- FrO6TaU (space group P2/c, monoclinic), treated as non-magnetic: DFT (r2SCAN) cell volume per atom 17.6 Å3/atom
- AsKNa2 (space group Fm-3m, cubic): an independent-particle absorption spectrum (r²SCAN, shifted to HSE06's gap) optical absorption edge taken at α = 1 μm⁻¹ 1.28 eV, independent-particle electronic dielectric constant 6.71, spread in the absorption edge across light polarizations 0.00 eV, calculated blueshift of the optical absorption onset from the electronic band gap 0.04 eV
- BiGdS3 (space group R3c, rhombohedral): r²SCAN+rVV10 (remark: the magnetic order is undecided) magnetic moment per atom 1.40 μ_B/atom
- La5Mg (space group P-3m1, trigonal): DFT (r2SCAN) formation energy 0.02 eV per atom
- MgO5Te2 (space group Pbcn, orthorhombic): DFT (r2SCAN) D_calc 5.11 g cm⁻³, energy relative to competing phases 10 meV atom⁻¹, cohesive energy per atom 4.16 eV per atom
- cesium sulfide (Cs2S) (space group P-3m1, trigonal): r²SCAN+rVV10 D_calc 3.75 g cm⁻³, cohesive energy per atom 2.69 eV per atom; vs lab value: Cs2S (Pnma): density = 4.15 g/cm³ (pycnometric), cohesive energy = 2.74 eV per atom (heats of formation)
- HoSbZr (space group I4/mmm, tetragonal): DFT (r2SCAN) D_calc 8.36 g cm⁻³, energy relative to competing phases -10 meV atom⁻¹, D(EF) 0.96 per eV per atom
- CuSe2Tl (space group P-4m2, tetragonal): r²SCAN+rVV10 formation energy -0.28 eV per atom; vs lab value: CuSe2Tl (I-42d): formation enthalpy = -97.22 kJ/mol (298 K, EMF with liquid electrolyte)
- In4Li2S5 (space group P-3m1, trigonal): r²SCAN+rVV10 D_calc 4.04 g cm⁻³, energy relative to competing phases 72 meV atom⁻¹, cohesive energy per atom 3.53 eV per atom
- alpha-zirconium diiodide: vdW-DF3-opt2 calculated band gap 0.17 eV; vs lab value: band gap = 0.1 eV (α (β-MoTe2 type), approximate, electrical)
- sodium metavanadate (NaVO3) (space group P21/m, monoclinic): DFT (r2SCAN) D_calc 2.80 g cm⁻³, energy relative to competing phases 18 meV atom⁻¹, cohesive energy per atom 5.34 eV per atom; vs lab value: NaVO3 (β, metamunirite, Pnma): density = 2.92 g/cm³ (calculated from unit cell, X-ray)
- AlRh(BO3)2 (space group R-3): DD-r²SCANH with spin-orbit coupling calculated band gap 5.05 eV
- LiScSi (space group P-62m): DFT (r2SCAN) calculated band gap 0.00 eV
- mercurous chloride (HgCl) (space group I4/mmm, tetragonal): HSE06+D3 magnetic moment per atom 0.00 μ_B/atom
- germanium disulfide (GeS2) (space group Ibam, orthorhombic): r²SCAN+rVV10 with independent particles and HSE06's gap, at 589 nm birefringence Δn at 589 nm for a photon energy below the direct gap 0.306, refractive index n at 589 nm (below the direct band gap) 2.28
- ordered RhIn0.5Al0.5 (space group Fm-3m, cubic): DFT (r2SCAN) cell volume per atom 14.9 Å3/atom
- Cl2Ga2HfS4 (space group P-3m1, trigonal): r²SCAN+rVV10 D_calc 4.11 g cm⁻³, cohesive energy per atom 4.39 eV per atom
- KPSr (space group P63/mmc, hexagonal): r²SCAN+rVV10 formation energy -0.90 eV per atom
- La4PSe3 (space group Pm-3m, cubic): r²SCAN+rVV10 D_calc 6.12 g cm⁻³, energy relative to competing phases 15 meV atom⁻¹, cohesive energy per atom 5.77 eV per atom, D(EF) 0.48 per eV per atom
- Cu2Si3P5 (space group Imm2): DFT (r2SCAN) formation energy -0.24 eV per atom
- scheelite-type holmium orthovanadate: PBEsol, of the electrons alone, at long wavelengths RI 2.265, birefringence magnitude 0.107
- AuLi2P (space group C2/c, monoclinic): r²SCAN+rVV10 formation energy -0.62 eV per atom
- dysprosium titanate (Dy2Ti2O7) (space group Fd-3m, cubic): DFT (r2SCAN) (remark: without LO-TO splitting) top zone-centre optical mode 786 cm-1
- delafossite LuAgO2 (space group R-3m): DFT (r2SCAN) average LO phonon energy 58 meV